Within PBE+D3(BJ), trigonal W3MoS6Se2 in P3m1 is found to have an a-axis length of 3.183 Å, a c of 24.55 Å, a mass density of 7.690 g/cm3 and a mean nearest-neighbor separation of 2.428 Å.
Within DFT-PBE, Zr2Al3C4 in P63/mmc (+1% biaxial strain in the (11-20) plane) is found to have an a-axis length of 3.379 Å, a c of 22.51 Å, a mass density of 4.681 g/cm3, a mean nearest-neighbor separation of 2.125 Å, a d_min(Zr–first shell) of 2.341 Å and a maximum distance from Zr to its first-shell neighbors of 2.517 Å. As measured, Zr2Al3C4 (P63/mmc) has a = 3.34 Å (film, in-plane X-ray diffraction). As measured, unstrained Zr2Al3C4 (P63mc) has a density of 4.73 g/cm³ (ceramic).
Sr2RuSnO6 in C2/m (-1% biaxial strain in the (100) plane) was studied in DFT-PBE, where its a-axis length equals 9.874 Å, its b-axis lattice constant equals 5.627 Å, its c equals 5.713 Å, its mass density equals 6.258 g/cm3, its mean nearest-neighbor separation equals 2.110 Å and its d_min(O–first shell) equals 1.998 Å.
Within DFT-PBE, trigonal NbMoCN in P3m1 (+1.2% biaxial strain in the (0001) plane) is found to have an a-axis length of 2.969 Å, a c of 5.753 Å, a mass density of 8.126 g/cm3, a mean nearest-neighbor separation of 2.216 Å, a d_min(Mo–first shell) of 2.193 Å and a maximum distance from Mo to its first-shell neighbors of 2.248 Å.
K3VO4 in I-42m was studied in DFT-PBEsol, where its a-axis length equals 5.548 Å, its c equals 10.27 Å, its mass density equals 2.441 g/cm3 and its mean nearest-neighbor separation equals 2.057 Å. When it is measured, a = 5.93, c = 8.11 Å (diffraction).
tetragonal intermetallic Mg2PdAg in P4/mmm (+1.2% biaxial strain in the (110) plane) was studied in DFT-PBE, where its a-axis length equals 3.237 Å, its c equals 6.722 Å, its mass density equals 6.199 g/cm3, its mean nearest-neighbor separation equals 2.787 Å, its d_min(Mg–first shell) equals 2.753 Å and its maximum distance from Mg to its first-shell neighbors equals 3.590 Å.
trigonal intermetallic IrCu2 in P-3m1 (-4.5% biaxial strain in the (0001) plane) was studied in DFT-PBE, where its a-axis length equals 2.544 Å, its c equals 6.608 Å, its mass density equals 14.32 g/cm3, its mean nearest-neighbor separation equals 2.544 Å, its maximum distance from Cu to its first-shell neighbors equals 2.696 Å and its (0001) out-of-plane strain equals 3.518 %.
tetragonal lead zirconium niobium oxide Pb2ZrNbO6 in P4/mmm (at 4 GPa) was studied in DFT-r2SCAN, where its a-axis length equals 5.772 Å, its c equals 4.085 Å, its mass density equals 8.472 g/cm3, its mean nearest-neighbor separation equals 2.188 Å, its d_min(O–first shell) equals 1.995 Å and its maximum distance from O to its first-shell neighbors equals 2.087 Å.
Within DFT-PBEsol, Ta2S5 in C2/m (at 2 GPa) is found to have an a-axis length of 14.33 Å, a b-axis lattice constant of 4.766 Å, a mass density of 5.258 g/cm3, a mean nearest-neighbor separation of 2.283 Å, a d_min(Ta–first shell) of 2.200 Å and a (V − V_0)/V_0 of -5.699 %.
AlB2N3 in P-6m2 (at 4 GPa) was studied in PBE+D3(BJ), where its a-axis length equals 2.675 Å, its c equals 18.38 Å, its mass density equals 2.642 g/cm3, its mean nearest-neighbor separation equals 1.588 Å, its d_min(N–first shell) equals 1.544 Å and its maximum distance from N to its first-shell neighbors equals 1.676 Å.
tetragonal indium gallium phosphide InGa2P3 in I-4m2 was studied in DFT-PBEsol, where its a-axis length equals 3.940 Å, its c equals 16.82 Å, its mass density equals 4.416 g/cm3, its mean nearest-neighbor separation equals 2.394 Å, its d_min(In–first shell) equals 2.513 Å and its maximum distance from In to its first-shell neighbors equals 2.513 Å.
Within DFT-r2SCAN, orthorhombic lead hafnium titanium oxide Pb2HfTiO6 in Amm2 is found to have an a-axis length of 7.959 Å, a b-axis lattice constant of 5.757 Å, a c of 5.892 Å, a mass density of 9.062 g/cm3 and a mean nearest-neighbor separation of 2.023 Å.